DFT results

Formula; Symmetry; System; Theory; Volume per atom [A^3/atom]; measured
YZrAl4; F-43m, no. 216; -; LDA; 17.9; -
CoCu2In2; P3m1; -; PBEsol; 15.9; -
TiCu2Al; Fm-3m; -; PET-OMat-S (machine-learned potential); 13.6; volume = 13.66 Å³/atom (diffraction)
In3B2As4Sb; R3m; -; PBEsol; 23.1; -
Sc3As2S; Immm, no. 71; -; PET-OMAD-S (machine-learned potential); 18.9; -
MgSe; R3m; +3% uniaxial strain along [1-100]; SCAN+rVV10; 26.1; -
ordered W0.5Mo0.5Se2; Cm, no. 8; pressurized to 4 GPa; GFN1-xTB (tight binding); 18.0; -
Ta4Al; I4/m, no. 87; -; HISS; 17.8; -
In3Al3Sb2As4; P3m1; at 3 GPa; PET-OMAD-S+D3(BJ) (machine-learned potential); 25.5; -
hexagonal Pd2Ge; P-62m; +1% biaxial strain in the (0001) plane; r2SCAN+SOC; 15.1; -
AgAsO3; C2/m, no. 12; -; PET-OMAD-S (machine-learned potential); 12.3; AgAsO3 (Pca21): volume = 13.57 Å³/atom (diffraction)
ordered Hg0.5Zn0.5S0.5Te0.5; I2_12_12_1, no. 24; +1.5% [001] uniaxial strain; Stillinger-Weber (force field); 26.5; -